| Compound | Space group | System | measured | Functional | Remark | Result |
|---|---|---|---|---|---|---|
| tetragonal ordered Zr0.5Ti0.5Fe | P4/mmm, No. 123 | - | - | DFT-PBEsol | - | E_form -0.31 eV atom⁻¹ |
| NiAgAl2 | R3m | - | - | DFT-PBEsol | without LO-TO splitting | ω_max(Γ) 351 cm^-1 |
| tetragonal ZrAuAl2 | P4/mmm, No. 123 | - | - | PET-OMAD-S (machine-learned potential) | - | lowest optical-branch frequency at the BZ center (negative for an imaginary mode) 90.91 cm^-1 |
| tetragonal Na2Li2Cl3Br | P4/mmm, No. 123 | - | - | DFT (LDA) | - | average ε_∞ 2.888; isotropically averaged refractive index n(λ → ∞) 1.700; linear birefringence (e-ray index minus o-ray index) -0.001 |
| cubic CuGaGe | F-43m, No. 216 | - | - | DFT (LDA) | - | elastic stiffness constant C44 33.45 GPa; Poisson's ratio (Voigt–Reuss–Hill average) 0.377; aggregate compressional wave velocity V_P 4.429 km s⁻¹; speed of sound (shear waves, polycrystal) 1.971 km s⁻¹; θ_D from elastic constants 264.4 K |
| CaTi2O4-type MgAl2O4 | - | uniaxial strain ε = +0.5% along [001] | unstrained MgAl2O4 (Fd-3m): volume = 9.87 Å³/atom (diffraction) | MACE-MPA-0 (machine-learned potential) | - | mean atomic volume 8.8 Å³ per atom |
| Sr6ZrO8 | Fm-3m | - | - | MACE-MPA-0 (machine-learned potential) | - | bulk elastic modulus 79 GPa |
| orthorhombic HfVW2 | Cmmm, No. 65 | in the unit cell of NbVW2 | - | optB88-vdW | - | DOS within ~0.2 eV of E_F 0.995 states/eV per atom; average v_F 4.068 10⁵ m/s |
| moganite (SiO2) | - | - | SiO2 (phase not stated): static permittivity = 3.9 | DFT-r2SCAN | - | low-frequency dielectric constant 4.4 |
| tetragonal NaZnAsO4 | I-4, No. 82 | uniaxial strain ε = -2% along [100] | - | DFT (LDA) | - | mean atomic volume 13.2 Å³ per atom |
| cubic Ca2PdAu | Fm-3m, No. 225 | biaxially strained by -1% in the (110) plane | - | DFT-HSE06 | - | theoretical bandgap energy 0.00 eV |
| VNi2Ga | Fm-3m | - | - | DFT-PBEsol | - | lowest optical-branch frequency at the BZ center (negative for an imaginary mode) 134.1 cm^-1 |